DFT results

With PBE0, we obtain for L10 TiRh (remark: in its own antiferromagnetic order) a net magnetic moment μ of 0.00 μB per atom. With PBE, we obtain for fluorite-type SrCl2 (Fm-3m) (remark: of the electrons alone, at long wavelengths) an optical index n of 1.70 and a birefringence magnitude of 0.000. In the lab, it shows a refractive index of 1.65 (at 589 nm). Calculations on c-BP with BEEF-vdW yield a longitudinal velocity of sound of 11.4 km/s, a shear sound velocity of 7.47 km/s and a Debye temperature (ΘD) of 1068 K. When it is measured, the Debye temperature is 985 K. With r2SCANh, we obtain for LiI (Fm-3m) a volume of 27.3 Å³/atom. As measured, it has a volume of 27.00 Å³/atom (diffraction).